Calculated properties

r²SCAN run on Sr₇Nb₂O₁₂ (space group R32) finished: formation energy = -3.13 eV/atom
r²SCAN run on BaSr₂Fe₂N₄ (space group Immm) finished: formation energy = -0.66 eV/atom
r2SCAN+D4 run on Bi2Te3 (space group P-3m1) finished: formation energy = -0.27 eV/atom [experiment: Bi2Te3 (R-3m): formation enthalpy = -77.4 kJ/mol (298 K)]
r2SCANh run on Cu₂CdSiTeS₃ (space group Cm) finished: formation energy = -0.55 eV/atom
r²SCAN run on Sc₂MoC₂Cl (space group P6₃/mmc) finished: formation energy = -0.98 eV/atom
r²SCAN run on Ba₂Fe₂OSe₂F₂ (space group I4/mmm) finished: formation energy = -2.31 eV/atom
r²SCAN run on MgBe₃Se₄ (space group P-4m2) finished: formation energy = -1.02 eV/atom
r²SCAN run on KBaBiWO₆ (space group R3) finished: formation energy = -2.28 eV/atom
HSE06 run on Mg₁₀Ni₃O₁₆ (space group C2/m), spin-unpolarized finished: formation energy = -2.19 eV/atom
HSE06 run on In₁₄AlSb₃As₁₂ (space group P1) finished: formation energy = -0.33 eV/atom
r²SCAN run on NbC (space group P2/m), no spin finished: formation energy = -0.39 eV/atom [experiment: NbC (fcc, Fm-3m): formation enthalpy = -140.6 kJ/mol (298 K)]
r²SCAN run on manganese arsenide (MnAs) (space group P4/nmm) finished: formation energy = -0.18 eV/atom [experiment: MnAs (P63/mmc): formation enthalpy = -56.9 kJ/mol, or -0.295 eV/atom (298.15 K)]
r2SCAN+rVV10 run on Ti₈Sb₆Se₉S₁₆ (space group P1) finished: formation energy = -1.02 eV/atom
r²SCAN run on CuF3 (space group R-3c) finished: formation energy = -1.66 eV/atom
r2SCAN+rVV10 run on Li2Mo3Te4 (space group P-1), no spin finished: formation energy = -0.55 eV/atom
r²SCAN run on Ti4Si2Te (space group Cmce) finished: formation energy = -0.79 eV/atom
revTPSS run on RhGe (space group Pnma) finished: formation energy = -0.60 eV/atom [experiment: formation enthalpy = -113.8 kJ/mol (direct synthesis calorimetry)]
r²SCAN run on Ba2Cu3Ag (space group Imm2) finished: formation energy = -0.05 eV/atom
r²SCAN run on Au₃Cd₃In₄ (space group Im-3m), spin-unpolarized finished: formation energy = -0.23 eV/atom
r²SCAN run on strontium metatantalate (SrTa₂O₆) (space group P-31m) finished: formation energy = -3.26 eV/atom
r2SCAN+rVV10 run on Na₄Pd₃Ge₄ (space group P4/mnc) finished: formation energy = -0.12 eV/atom
r2SCAN+rVV10 run on As₆S₅ (space group P1) finished: formation energy = -0.12 eV/atom
r²SCAN run on Rh2Pt4Si3 (space group I4/mmm) finished: formation energy = -0.83 eV/atom
r²SCAN run on HfWC₂ (space group I4₁/amd) finished: formation energy = -0.43 eV/atom